Calculated properties

We ran PBEsol on ordered In0.25Al0.75P0.25As0.75 (space group Pmm2) (-1% uniaxial strain parallel to [010]) and found that its average volume per atom is 23.3 Å3/atom.
When MnHgS2 (space group P3m1) is calculated with SevenNet-0 (machine-learned potential), the elastic stiffness constant C44 is 11.36 GPa, the ν (Hill average) is 0.380, the longitudinal wave velocity of the polycrystalline aggregate is 3.532 km s⁻¹, the speed of sound (shear waves, polycrystal) is 1.553 km s⁻¹ and the elastic-constant Debye temperature TD is 179.6 K.
When InSbS3 (space group Pmn21) (in the BiSbS3 lattice) is calculated with r2SCAN+D3(BJ) (remark: doubtful: a control may not isolate what it is meant to, or may not be quite as described), the mean nearest-neighbour (NN) spacing is 2.503 angstrom and the average distance from the In site to the atoms in its nearest-neighbour shell is 2.876 angstrom.
When Sb4GaNAs4 (space group I-4) is calculated with PET-OMAD-S (machine-learned potential), the enthalpy of formation is 0.23 eV/atom.
We ran Stillinger-Weber (force field) on Cd4Hg2S3Se3 (space group Cm) and found that its bulk modulus B is 59 GPa.
We ran MS1 on ordered Ba0.5Ca0.5BiO2I (space group Amm2) (remark: doubtful: it includes the strain energy of another functional's geometry) and found that its enthalpy of formation is -1.89 eV/atom.
We ran r2SCAN+D3(BJ) on PtAg (space group Fddd) and found that its D(E) averaged from about 0.4 eV below to about 0.4 eV above EF is 0.739 states/eV per atom.
When Ga3Al3Sb5As (space group P3m1) is calculated with rSCAN, the electron effective mass is 0.14 m0.
We ran r2SCAN on YCu2GeP (space group I4mm) and found that its average volume per atom is 15.9 Å3/atom.
We ran r2SCANh on MgPb3Sn2Te6 (space group P3m1) and found that its calculated direct gap Eg,dir is 0.980 eV.
We ran DD-RSH-CAM on AgBiSTe (space group R3m) and found that its calculated band gap is 0.97 eV.
When BaMgPt2In (space group F222) is calculated with PBEsol (remark: doubtful: the k-mesh, or the interpolation on it, may be too coarse), the unit-cell edge length a is 6.177 angstrom and the lattice constant b is 6.190 angstrom.
When ordered HgSn0.5Si0.5Bi2 (space group I-4) is calculated with PBEsol, the enthalpy of formation is 0.20 eV/atom.
When CaBeSe2 (space group I-42d) is calculated with r2SCAN, the average volume per atom is 22.2 Å3/atom.
When ordered Cd0.75Zn0.25Se (space group R3m) is calculated with HSE06 (remark: without LO-TO splitting), the top zone-centre optical mode is 222 cm⁻¹.
When Ca2Pt2CoNiP4 (space group C222) is calculated with PBEsol, the total magnetic moment per atom is 0.12 μ_B/atom.
We ran r2SCAN on SrAg5 (space group F-43m) (at a pressure of 1.5 GPa) and found that its average volume per atom is 20.4 Å3/atom. When SrAg5 (P6/mmm) at ambient pressure is measured, the volume is 21.47 Å³/atom (diffraction).
When Nb3Mn (space group Cmmm) is calculated with PET-OMat-S (machine-learned potential), the average volume per atom is 16.6 Å3/atom.
When aluminum monoxycarbide (space group P-4m2) is calculated with HISS, the average volume per atom is 10.9 Å3/atom.
When CaHfO3 (space group C2/m) is calculated with HSE06, the calculated direct gap Eg,dir is 5.276 eV.
When ZrRu2Sn (space group Fm-3m) is calculated with PBEsol, the D(E) averaged from about 0.2 eV below to about 0.2 eV above EF is 0.114 states/eV per atom.
When ScAsS2 (space group P1) is calculated with RPA@r2SCAN (remark: doubtful: it includes the strain energy of another functional's geometry), the enthalpy of formation is -1.41 eV/atom.
We ran rMS-RPBEl on MoVRuC (space group P-3m1) (remark: doubtful: it includes the strain energy of another functional's geometry) and found that its enthalpy of formation is -0.18 eV/atom.
When ordered Mg0.75Zn0.25ZrRh (space group I4mm) is calculated with MACE-MPA-0 (machine-learned potential), the bulk modulus B is 92 GPa.